Formula & Space group & Case & experiment & Functional & Remark & Result \\
\hline
BaO & P4/nmm & on the lattice of PbO & unstrained BaO (phase not stated): electron mass = 0.59 m_e (600 K, Hall mobility) & r2SCAN+D3(BJ) & - & average electron effective mass 0.52 m0 \\
chromium vanadate & P$\bar{4}$2$_1$m, #113 & +2.4% biaxial strain in the (100) plane & unstrained CrVO4 (Cmcm): ordered moment = 2.1 μB (powder, for Cr, 4.2 K, low-resolution neutron diffraction) & PBEsol+U & - & maximum site-projected spin moment 2.813 μ_B \\
Gd1 Pt2 Sn2 Y1 & R3m, #160 & - & - & PET-OMat-S (machine-learned potential) & without LO-TO splitting & highest-frequency Γ mode without LO–TO splitting 150 cm-1 \\
PbCdSeTe & R3m & -1% biaxial strain in the (0001) plane & - & PBE & - & average volume per atom 28.8 A^3/atom \\